{"formula": "Na3Fe(PO4)2", "sg": "C2/c", "xc": "r2SCAN+U and HSE06", "static dielectric constant ε_0": 11}
{"formula": "A-type Y2O3", "sg": "P-3m1", "xc": "r2SCAN", "static dielectric constant ε_0": 19, "lab value": "Y2O3 (cubic, Ia-3): static permittivity 15"}
{"formula": "Al3Ca3O14SbSi2", "sg": "P321, trigonal", "xc": "r2SCAN", "static dielectric constant ε_0": 14}
{"formula": "LiO2Tb", "sg": "Pnma, orthorhombic", "xc": "r2SCAN", "static dielectric constant ε_0": 15}
{"formula": "Cs2Te2", "sg": "Pbam, orthorhombic", "xc": "r2SCAN and r2SCAN+rVV10", "static dielectric constant ε_0": 8}
{"formula": "CoCrO6Y2", "sg": "P21/c, monoclinic", "xc": "r2SCAN+U and HSE06", "static dielectric constant ε_0": 15}
{"formula": "AgF4K", "sg": "I4/mcm, tetragonal", "xc": "r2SCAN", "static dielectric constant ε_0": 5}
{"formula": "MnO3W", "sg": "R-3, rhombohedral", "xc": "r2SCAN+U and HSE06", "static dielectric constant ε_0": 22}
{"formula": "BNd3O9W", "sg": "P63, hexagonal", "xc": "r2SCAN", "static dielectric constant ε_0": 15}
{"formula": "YAl2N3", "sg": "Cmc21", "xc": "r2SCAN", "static dielectric constant ε_0": 13}
{"formula": "CuNb2O6", "sg": "P-1, triclinic", "xc": "r2SCAN and HSE06", "static dielectric constant ε_0": 15, "lab value": "CuNb2O6 (phase not stated): static permittivity 17.1 (ceramic, at 7.4 GHz)"}
{"formula": "C-type O3Pr2", "xc": "r2SCAN", "static dielectric constant ε_0": 15, "lab value": "O3Pr2 (phase not stated): static permittivity 30 (approximate value, crystalline)"}
{"formula": "CaN6Ti4", "sg": "Cmcm, orthorhombic", "xc": "r2SCAN", "static dielectric constant ε_0": 82}
{"formula": "monoclinic LaO4Ta", "xc": "r2SCAN", "static dielectric constant ε_0": 63, "lab value": "static permittivity 21.2 (monoclinic P21/c, ceramic, 300 K, infrared reflectivity fit)"}
{"formula": "F8NiY2", "sg": "C2/m, monoclinic", "xc": "r2SCAN+U and HSE06", "static dielectric constant ε_0": 8}
{"formula": "BaSr2CrO5", "sg": "I4/mcm", "xc": "r2SCAN+U and HSE06", "static dielectric constant ε_0": 22}
{"formula": "CrIn2O8Te", "sg": "Cmmm, orthorhombic", "xc": "r2SCAN and HSE06", "static dielectric constant ε_0": 16}
{"formula": "Ba3Cu2K2S10Sb2", "sg": "C2/m, monoclinic", "xc": "r2SCAN and r2SCAN+rVV10", "static dielectric constant ε_0": 13}
{"formula": "NbO6Sr2V", "sg": "C2/m, monoclinic", "xc": "r2SCAN+U and HSE06", "static dielectric constant ε_0": 28}
{"formula": "ScNbSi2O8", "sg": "I-4m2", "xc": "r2SCAN", "static dielectric constant ε_0": 14}
{"formula": "BaFScSe2", "sg": "P4/mmm, tetragonal", "xc": "r2SCAN", "static dielectric constant ε_0": 22}
{"formula": "MoSSe", "sg": "P-3m1, trigonal", "xc": "r2SCAN and r2SCAN+rVV10", "static dielectric constant ε_0": 13}
{"formula": "Br6K2Sn", "sg": "P4/mnc, tetragonal", "xc": "r2SCAN and r2SCAN+rVV10", "remark": "has imaginary modes", "static dielectric constant ε_0": 8}
{"formula": "Ge3O4", "sg": "P42/mbc", "xc": "r2SCAN", "static dielectric constant ε_0": 14}